| Crystal | Space group | experimental value | Method | Average volume per atom [Å3/atom] |
|---|---|---|---|---|
| N8Sn3TaZn4 | Cm, no. 8 | - | r2SCAN | 14 |
| CsFeO2 | I-42d, no. 122 | - | r²SCAN+U | 19 |
| Mg3Sb2 | P-3m1 | volume 26.18 Å³/atom (diffraction) | r²SCAN+rVV10 | 26 |
| CaIn2Se4 | Cccm, no. 66 | - | r²SCAN+rVV10 | 27 |
| HfNb5Ta2 | R-3m, no. 166 | - | r2SCAN | 18 |
| Ca3In4O8 | I4/mmm, no. 139 | - | r2SCAN | 14 |
| Ga2Se3 | P31, no. 144 | Ga2Se3 (Cc): volume 24.56 Å³/atom (diffraction) | HSE06 | 25 |
| Ba6Hf5NiO18 | R-3m, no. 166 | - | r²SCAN+rVV10 | 15 |
| Hf7N16Y8Zn | R-3m, no. 166 | - | r2SCAN | 13 |
| BaLa4O6 | Cmcm, no. 63 | - | r2SCAN | 18 |
| Y2MoO6 | C2/c | volume 12.70 Å³/atom (diffraction) | r2SCAN | 13 |
| Cu6S9Si2Ti | Imm2, no. 44 | - | r²SCANh | 18 |
| AuCdCuSiTe4 | Pc, no. 7 | - | HSE06+D3 | 28 |
| LaZnON | R3m | - | HSE06 | 19 |
| CsGaHf2O6 | Cmcm, no. 63 | - | r²SCANh | 16 |
| AgAl2 | Fm-3m, no. 225 | - | r2SCAN | 18 |
| CoNdO9PbSrTi2 | P3c1, no. 158 | - | r²SCAN+rVV10 | 11 |
| CdCsDyTe3 | Cmcm, no. 63 | - | r²SCAN+rVV10 | 37 |
| HgMg2Se3 | Imm2, no. 44 | - | r2SCAN | 27 |
| AlO6RhSr2 | Fm-3m, no. 225 | - | PBEsol | 11 |
| Ca2CsMo2O12Rb2V | C2/c, no. 15 | - | r2SCAN | 19 |
| FeMn2O3 | Cmcm, no. 63 | - | r²SCAN+U | 12 |
| Nb3O6Ti | P6322, no. 182 | - | r2SCAN | 12 |
| O17Si4V6 | P1, no. 1 | - | r²SCAN+U | 12 |
| Ge4O11Te | P-1, no. 2 | - | r2SCAN | 10 |
| OsSi7 | R-3, no. 148 | - | r2SCAN | 16 |
| NaSb | P21/c, no. 14 | volume 29.80 Å³/atom (diffraction) | r²SCAN+rVV10 | 29 |
| AsCuS2Sc2 | R3m, no. 160 | - | HSEsol | 19 |
| CuOsRe3 | P-3m1, no. 164 | - | r2SCAN | 14 |
| Cr4GeO18Ti5 | P-1, no. 2 | - | r²SCAN+U | 10 |
| P2Si3Zn | I-4m2, no. 119 | - | HSE06 | 19 |
| Cs4GeTe4 | P-43n, no. 218 | - | r²SCAN+rVV10 | 48 |